{"formula": "InGaN2", "sg": "P3m1", "case": "+1% biaxial strain in the (10-10) plane", "xc": "PBEsol", "volume [Å³/atom]": 13.7}
{"formula": "Ba2InPO6", "sg": "P4/mmm, No. 123", "xc": "r2SCAN", "formation energy [eV/atom]": -2.30}
{"formula": "HfSnSe2S2", "case": "sheet, +1.6% uniaxial strain in its plane, at right angles to a shortest lattice vector, other dimensions held", "xc": "HSE06", "calculated band gap [eV]": 0.28}
{"formula": "ScGaAl2S6", "sg": "R3", "xc": "r2SCAN", "density [g/cm³]": 3.252, "mean distance to the nearest neighbour [Å]": 2.402, "lattice constant a [Å]": 6.184, "lattice constant c [Å]": 16.70, "mean distance from the S site to its 4 nearest neighbours [Å]": 2.474}
{"formula": "ordered CdSe0.5Te0.5", "sg": "P3m1, No. 156", "xc": "PBE", "volume [Å³/atom]": 33.0}
{"formula": "NaInSi2O6 pyroxene", "xc": "PBE", "calculated smallest direct gap [eV]": 3.448}
{"formula": "ordered Sn0.25Ge0.25Si0.5S2", "sg": "Pmmm, No. 47", "xc": "PBE+D3", "formation energy [eV/atom]": -0.24}
{"formula": "tin magnesium sulfide SnMgS2", "sg": "P-6m2, No. 187", "xc": "rev-vdW-DF2", "volume [Å³/atom]": 29.3}
{"formula": "sodium copper fluoride Na3Cu2F5", "sg": "I4/mmm, No. 139", "xc": "PBEsol", "remark": "doubtful: the gap is so narrow that the bands may be inverted", "electron effective mass [m_e]": 0.86}
{"formula": "AlB7N8", "sg": "Fmm2, No. 42", "case": "at 1 GPa", "xc": "r2SCAN+D3(BJ)", "lattice constant a [Å]": 5.167, "lattice constant b [Å]": 12.61, "lattice constant c [Å]": 8.950, "density [g/cm³]": 2.446, "mean distance to the nearest neighbour [Å]": 1.470, "shortest distance from Al to its first shell of neighbours [Å]": 1.649}
{"formula": "zinc-blende gallium(III) antimonide", "sg": "F-43m, No. 216", "case": "+2.4% biaxial strain in the (110) plane", "xc": "PBE+D4", "energy relative to the unstrained cell [meV/atom]": 11.46, "mean in-plane stress, positive in tension [GPa]": 2.432}
{"formula": "CdI2-type manganese diiodide", "case": "at 4 GPa", "xc": "rev-vdW-DF2", "remark": "not the ground state; without LO-TO splitting", "highest zone-center phonon [cm-1]": 194}
{"formula": "Mn-Co compound Mn15Co", "sg": "Pm-3m, No. 221", "xc": "PBEsol", "magnetic moment [μB/atom]": 1.00}
{"formula": "ordered Al0.5InGa0.5O3", "sg": "R3, No. 146", "case": "-4.5% biaxial strain in the (0001) plane, other dimensions held", "xc": "PBEsol", "energy relative to the unstrained cell [meV/atom]": 77.10, "mean in-plane stress, positive in tension [GPa]": -27.54}
{"formula": "Sr2InVO6", "sg": "Fm-3m", "case": "on the lattice of Sr2InTaO6", "xc": "r2SCAN", "remark": "doubtful", "hole mass (harmonic mean over directions) [m_e]": 1.310}
{"formula": "InAlN2", "sg": "Cm", "case": "+1.6% biaxial strain in the (001) plane", "xc": "PBEsol", "hole mass (harmonic mean over directions) [m_e]": 0.450, "energy relative to the unstrained cell [meV/atom]": 5.463, "mean in-plane stress, positive in tension [GPa]": 4.198}
{"formula": "K2InNiP2", "sg": "Cmce", "xc": "PBE", "formation energy [eV/atom]": -0.26}
{"formula": "Sn4CSi3", "sg": "Pmm2, No. 25", "xc": "LDA", "formation energy [eV/atom]": 0.44}
{"formula": "ZrSnS3Te", "sg": "P3m1", "case": "-0.5% biaxial strain in the (0001) plane", "xc": "PBE+D3(BJ)", "lattice constant a [Å]": 3.701, "lattice constant c [Å]": 24.23, "density [g/cm³]": 5.011, "mean distance to the nearest neighbour [Å]": 2.631, "shortest distance from Te to its first shell of neighbours [Å]": 2.910, "longest distance from Te to its first shell of neighbours [Å]": 2.925}
{"formula": "ordered WSnS2.5Te1.5", "sg": "P3m1, No. 156", "xc": "rev-vdW-DF2", "volume [Å³/atom]": 22.7}
{"formula": "strontium iridium cobalt oxide Sr2IrCoO6", "sg": "P-1, No. 2", "xc": "PBE+U", "largest spin moment on one atom [μB]": 2.740}
{"formula": "lanthanum orthoarsenate (LaAsO4)", "sg": "I41/amd, No. 141", "case": "at 4 GPa", "xc": "HSE06+D3(BJ)-ATM", "calculated band gap [eV]": 6.12}
{"formula": "stannite copper zinc tin selenide", "case": "+1% biaxial strain in the (100) plane", "xc": "PET-MAD-S 1.6 (machine-learned potential)", "volume [Å³/atom]": 23.3, "measured": "unstrained Cu2ZnSnSe4 (I-42m): volume = 22.93 Å³/atom (diffraction)"}
{"formula": "cubic SnTiO3", "xc": "r2SCAN+rVV10", "formation energy [eV/atom]": -2.42}